BaSnO3 (space group C2/c) was studied in DFT (r2SCAN) (remark: without LO-TO splitting), where its top zone-centre optical mode equals 760 cm⁻¹. When BaSnO3 (cubic perovskite, Pm-3m) is measured, the highest zone-centre phonon is 723 cm⁻¹ (single crystal, LO3 mode, flux-grown, far-IR spectroscopy).

Within DFT (r2SCAN), rhombohedral RbHoO2 (space group R-3m) is found to have a formation energy of -3.00 eV per atom.

Within r2SCAN+rVV10, CuBe2GaSe4 (space group I-42m) is found to have an A({001})/A_total from the Wulff construction of 0.4 %.

orthorhombic Sr2PtZn3 (space group Fmmm) was studied in DFT (r2SCAN), where its formation energy equals -0.49 eV per atom.

Within hybrid DFT (HSE06), tetragonal BaAu2Se2 (space group I41/amd) is found to have a calculated minimum direct energy gap of 2.32 eV.

orthorhombic Ti2Sn3O10 (space group Cmm2) was studied in DFT (r2SCAN), where its self-trapped electron level depth equals 1.08 eV, its electron self-trapping energy equals 0.36 eV and its electron self-trapping energy at a metal or metalloid site equals 0.36 eV.

Within the study of a defect (r2SCAN, against HSE06's band edges), interstitial Mg in pyrochlore Sc2Si2O7 (space group Fd-3m) is found to have a ΔH_f of the defect at E_F = E_VBM + E_g/2 in its most favorable growth limit of 3.27 eV and an interstitial formation energy at mid-gap (elemental reference) of 1.52 eV.

monoclinic Sr15Cu8CdO24 (space group C2) was studied in hybrid DFT (HSE06) (remark: the magnetic order is undecided), where its maximum on-site magnetic moment equals 0.64 μ_B, its magnetisation μ_0M equals 0.00 T and its energy of the lowest non-ferromagnetic order relative to the ferromagnetic state equals -128 meV per magnetic atom.

Within DFT (r2SCAN), CeIr2B (space group P6222) (remark: the magnetic order is undecided) is found to have a maximum on-site magnetic moment of 0.40 μ_B, a magnetisation μ_0M of 0.07 T, a magnitude of the spin polarisation of the Fermi-level density of states of 50 % and an energy of the lowest non-ferromagnetic order relative to the ferromagnetic state of 2 meV per magnetic atom.

AgCd2GaS4 (space group Pmn21) was studied in HSE06+D3, where its calculated minimum direct energy gap equals 2.32 eV, its calculated band-gap energy (incl. SOC) equals 2.31 eV, its mass density equals 4.85 g/cm3 and its formation energy with respect to competing phases equals 0 meV per atom. As measured, it has a band gap of 2.28 eV (single crystal, 297 K, optical absorption edge) and a density of 4.7557 g/cm³ (orthorhombic, X-ray density).

Within RPBE, the (1 1 1) facet of tetragonal TiZnAl2 (space group P4/mmm) is found to have a H adsorption energy (RPBE) of -0.42 eV, a RPBE-calculated adsorption energy E_ads for OH of -1.049 eV and a ΔE(*H) − ΔE(*OH) (GGA-RPBE) of 0.63 eV.

Within r2SCANh, monoclinic Bi24ScGa7O48 (space group Cm) is found to have a calculated bandgap of 3.55 eV.

Within DFT (r2SCAN), the (3 2 1) facet of cubic Zr3Ru4In (space group Im-3m) is found to have a surface energy of 2.39 J/m².

hexagonal Sc2BiSe (space group P63/mmc) was studied in r2SCAN+rVV10, where its volume equals 23.3 Å³ per atom.

The (0 0 1) facet of orthorhombic platinum monogermanide was studied in r2SCAN+rVV10, where its surface energy equals 1.40 J/m².

orthorhombic Sc2SnSb (space group Cmcm) was studied in DFT (r2SCAN), where its mass density equals 5.56 g/cm3, its formation energy with respect to competing phases equals 23 meV per atom, its E_coh equals 4.35 eV per atom and its DOS at the Fermi level equals 0.38 per eV per atom.

InAlSb2 (space group I-42d) was studied in hybrid DFT (HSE06), where its calculated bandgap equals 1.24 eV.

Within the study of adsorption in HSE06+D4 (starting from r2SCAN's structures), the (1 0 0) facet of orthorhombic SrCaSi (space group Pnma) (slab: large) (remark: at this coverage) is found to have a H* adsorption energy ΔE_ads (hybrid DFT, HSE06+D4) of 0.15 eV.

The (100) surface of B2 HfRu (space group Pm-3m) was studied in r2SCAN+rVV10, where its workfunction equals 3.33 eV.

Within r2SCAN+rVV10, ZnBe2Te3 (space group Cc) is found to have a static dielectric constant for point-charge screening of 9.0.

Cadmium replacing arsenic (Cd_As) in anorpiment (arsenious sulfide) was studied in r2SCAN+rVV10, against HSE06's band edges, where its donor ionization energy equals 1.66 eV, its acceptor ionization energy equals 0.98 eV, its deepest defect level measured from the nearest band edge equals 0.98 eV, its defect-related photoluminescence (PL) peak energy equals 1.38 eV and its classical carrier capture barrier ΔE_b equals 0.64 eV.

hexagonal V64SnSi31C32 (space group P-6m2) was studied in DFT (r2SCAN), where its magnetic moment per atom equals 0.00 μ_B/atom.

Sc4Sn2C (space group I4/mmm) was studied in DFT (r2SCAN), where its modulus of rigidity equals 52 GPa and its Young's modulus of elasticity equals 129 GPa.

monoclinic LiPbI3 (lithium lead triiodide) (space group P21/m) was studied in DFT (r2SCAN), where its mass density equals 4.86 g/cm3, its formation energy with respect to competing phases equals 17 meV per atom and its E_coh equals 2.63 eV per atom.

Within r2SCAN+rVV10, monoclinic Ta2VS6 (space group Cm) is found to have a formation energy of -1.17 eV per atom.

The (11-20) facet of hexagonal TaRu5 (space group P-62m) was studied in DFT (r2SCAN), where its surface energy equals 2.73 J/m².

tetragonal In2TeSe4 (space group I4/m) was studied in hybrid DFT (HSE06), where its calculated bandgap equals 2.05 eV.

Within DFT (r2SCAN), the (010) surface of GaAlTe3 (space group Cc) is found to have a r2SCAN molecular adsorption energy of H2 of -0.06 eV.

Within DFT (r2SCAN), BaPdF4 (space group I4/mcm) is found to have a magnetic moment per atom of 0.00 μ_B/atom.

Within DFT (r2SCAN), the (0 0 1) facet of monoclinic Sm2PdGa3 (space group Cm) is found to have a surface energy of 1.05 J/m².

Within hybrid DFT (HSE06), stannite Ag2CdGeSe4 (space group I-42m) is found to have a calculated minimum direct energy gap of 0.88 eV.

Within DFT-PBEsol, the (1 0 1) facet of orthorhombic ZrPtSi (space group Pnma) is found to have a workfunction of 3.71 eV.